| formula | symmetry | system | method | remark | result | observed |
|---|---|---|---|---|---|---|
| intermetallic W4Ag | I4/m | - | WC | - | density of states within about 0.2 eV of the Fermi energy 0.795 states/eV per atom | - |
| VNi3 | I4/mmm | on the lattice of VPd3 | DFT (r2SCAN) | doubtful | density of states within about 0.2 eV of the Fermi energy 1.318 states/eV per atom; average Fermi velocity 2.110 10⁵ m/s; spin polarisation in the vicinity of the Fermi level 69.63 %; maximum atom-resolved spin moment 1.859 μB | - |
| intermetallic Co2Ni3Cu2 | Cm | -1.6% uniaxial strain along [001] | DFT-PBEsol | - | density of states within about 0.2 eV of the Fermi energy 1.102 states/eV per atom; spin polarisation in the vicinity of the Fermi level -67.92 %; maximum atom-resolved spin moment 1.664 μB; strain energy 1.497 meV atom⁻¹; σ (uniaxial, tension positive) -2.799 GPa | - |
| CsCl-type FeAl | - | +2% uniaxial strain along [001], other dimensions held | RPBE | - | density of states within about 0.2 eV of the Fermi energy 1.187 states/eV per atom; average Fermi velocity 2.817 10⁵ m/s; spin polarisation in the vicinity of the Fermi level -79.03 %; maximum atom-resolved spin moment 0.787 μB; strain energy 3.431 meV atom⁻¹; σ (uniaxial, tension positive) 4.249 GPa | unstrained FeAl (Pm-3m): ordered moment = 0 μB (for Fe) |
| zirconium germanide ZrGe2 | Cmcm | +3.6% uniaxial strain along [100], other dimensions held | DFT-PBEsol | - | density of states within about 0.2 eV of the Fermi energy 0.270 states/eV per atom; strain energy 13.51 meV atom⁻¹; σ (uniaxial, tension positive) 6.819 GPa | - |
| In3NPAs | P3m1 | - | DFT-PBEsol | - | density of states within about 0.2 eV of the Fermi energy 0.123 states/eV per atom | - |
| gadolinium copper oxide Gd2CuO4 | I4/mmm | -1.5% uniaxial strain along [001], other dimensions held | DFT-PBE | doubtful | density of states within about 0.2 eV of the Fermi energy 0.112 states/eV per atom; spin polarisation in the vicinity of the Fermi level 8.31 % | - |
| titanium manganese indium antimonide Ti3Mn3InSb | Amm2 | +2.4% biaxial strain in the (001) plane | AM05 | doubtful | density of states within about 0.2 eV of the Fermi energy 0.881 states/eV per atom; spin polarisation in the vicinity of the Fermi level -11.01 %; maximum atom-resolved spin moment 2.511 μB | - |
| AuSn4 | Ccce | +2.4% uniaxial strain along [001] | rSCAN | - | density of states within about 0.2 eV of the Fermi energy 0.400 states/eV per atom | - |
| titanium gallium tin germanide Ti2Ga2SnGe | P4mm | -3.6% biaxial strain in the (001) plane | r2SCAN+rVV10 | - | density of states within about 0.2 eV of the Fermi energy 0.471 states/eV per atom | - |
| intermetallic CuAl3 | R-3m | - | LAK | doubtful | density of states within about 0.2 eV of the Fermi energy 0.398 states/eV per atom; average Fermi velocity 9.432 10⁵ m/s | - |
| fcc Pd | - | - | DFT (r2SCAN) | - | density of states within about 0.2 eV of the Fermi energy 2.076 states/eV per atom; average Fermi velocity 2.880 10⁵ m/s; Voigt–Reuss–Hill shear modulus 41.31 GPa; aggregate Young's modulus Y (VRH) 115.4 GPa; elastic tensor component C11 216.8 GPa; elastic tensor component C12 170.9 GPa | shear modulus = 43 GPa (polycrystal, 298 K, coarse-grained, ultrasonic), Young's modulus = 124 GPa (fcc), C11 = 227.1 GPa (fcc, 298 K), C12 = 176 GPa (cubic, single crystal, 298 K, adiabatic) |
| strontium tantalum tin oxide Sr2TaSnO6 | P4/mmm | - | SCAN | - | density of states within about 0.2 eV of the Fermi energy 0.367 states/eV per atom | - |
| GaAl2 | P-3m1 | -2.4% biaxial strain in the (0001) plane | DFT (r2SCAN) | - | density of states within about 0.2 eV of the Fermi energy 0.365 states/eV per atom; strain energy 13.50 meV atom⁻¹ | - |
| D022 TiAl3 | I4/mmm | +3% biaxial strain in the (001) plane | DFT (LDA) | - | density of states within about 0.2 eV of the Fermi energy 0.542 states/eV per atom; average Fermi velocity 3.883 10⁵ m/s | - |
| Ga3AlAs2Bi2 | Pm | -1% biaxial strain in the (001) plane | DFT-PBE | - | density of states within about 0.2 eV of the Fermi energy 0.095 states/eV per atom; strain energy 1.906 meV atom⁻¹; average of the two in-plane principal stresses (tension taken as positive) -1.035 GPa | - |
| intermetallic Th2Ga | I4/mcm | - | DFT (r2SCAN) | - | density of states within about 0.2 eV of the Fermi energy 0.888 states/eV per atom | - |
| intermetallic TiAl | R-3m | - | DFT-PBE | - | density of states within about 0.2 eV of the Fermi energy 1.109 states/eV per atom; average Fermi velocity 2.766 10⁵ m/s | - |
| ThCr2Si2-type LaCo2Si2 | - | - | DFT-PBEsol | - | density of states within about 0.2 eV of the Fermi energy 0.766 states/eV per atom; direction-averaged ω_p 4.006 eV; basal-plane Drude plasma energy ħω_p 3.280 eV; c-axis Drude plasma frequency 5.161 eV; orientation-averaged ρλ product 13.30 10⁻¹⁶ Ω m²; product of resistivity and electron mean free path in the ab plane 17.47 10⁻¹⁶ Ω m² | - |
| manganese ruthenium cobalt germanide MnRu2CoGe2 | P3m1 | on the lattice of MnFe2CoGe2 | vdW-DF-cx | - | density of states within about 0.2 eV of the Fermi energy 0.421 states/eV per atom; spin polarisation in the vicinity of the Fermi level 76.16 %; maximum atom-resolved spin moment 2.938 μB | - |
| L12 PtCu3 | - | - | DFT (r2SCAN) | - | density of states within about 0.2 eV of the Fermi energy 0.393 states/eV per atom; average Fermi velocity 5.824 10⁵ m/s | - |
| Sc2PI | Fmmm | at 3 GPa | SCAN | - | density of states within about 0.2 eV of the Fermi energy 0.521 states/eV per atom | - |
| strontium zirconium nickel phosphide SrZrNi4P4 | C2/m | at 6 GPa | DFT-PBE | - | density of states within about 0.2 eV of the Fermi energy 0.316 states/eV per atom | - |
| HNiO2 | Cmcm | - | DFT (r2SCAN) | - | density of states within about 0.2 eV of the Fermi energy 0.275 states/eV per atom | - |
| intermetallic PtCu2Ga2 | R3m | on the lattice of PtCu2Al2 | DFT-PBE | - | density of states within about 0.2 eV of the Fermi energy 0.419 states/eV per atom; direction-averaged ω_p 6.553 eV; basal-plane Drude plasma energy ħω_p 7.159 eV; orientation-averaged ρλ product 9.473 10⁻¹⁶ Ω m²; product of resistivity and electron mean free path in the ab plane 7.719 10⁻¹⁶ Ω m²; ρλ product along [001] 17.36 10⁻¹⁶ Ω m² | - |
| Fe2Pt3PdNi2 | Pmm2 | - | WC | - | density of states within about 0.2 eV of the Fermi energy 0.881 states/eV per atom; spin polarisation in the vicinity of the Fermi level -53.95 %; maximum atom-resolved spin moment 3.150 μB | - |
| SnSi3Ge4 | R3m | -1.5% biaxial strain in the (0001) plane | DFT (r2SCAN) | - | density of states within about 0.2 eV of the Fermi energy 0.050 states/eV per atom | - |
| ReSSe | - | freestanding sheet | DFT-PBE | - | density of states within about 0.2 eV of the Fermi energy 0.528 states/eV per atom; average two-dimensional elastic modulus E_2D 81.55 N/m | - |
| intermetallic MnFeCo3Pt3 | P4mm | - | WC | - | density of states within about 0.2 eV of the Fermi energy 1.031 states/eV per atom; spin polarisation in the vicinity of the Fermi level -34.68 %; maximum atom-resolved spin moment 3.408 μB | - |
| intermetallic Li3ZnSn | R3m | +2.4% uniaxial strain along [0001] | DFT-PBE | - | density of states within about 0.2 eV of the Fermi energy 0.216 states/eV per atom; strain energy 2.360 meV atom⁻¹; σ (uniaxial, tension positive) 1.783 GPa | - |
| tetrataenite (NiFe) | - | at 3 GPa | DFT-PBEsol | - | density of states within about 0.2 eV of the Fermi energy 0.625 states/eV per atom; average Fermi velocity 4.493 10⁵ m/s; spin polarisation in the vicinity of the Fermi level -25.86 %; maximum atom-resolved spin moment 2.480 μB | Fe0.5Ni0.5 (alloy, Fm-3m) at ambient pressure: ordered moment = 2.6 μB (for Fe, neutron diffraction and magnetometry) |
| hafnium tungsten nitride HfWN2 | P-6m2 | -2.4% uniaxial strain along [0001] | WC | - | density of states within about 0.2 eV of the Fermi energy 0.378 states/eV per atom | - |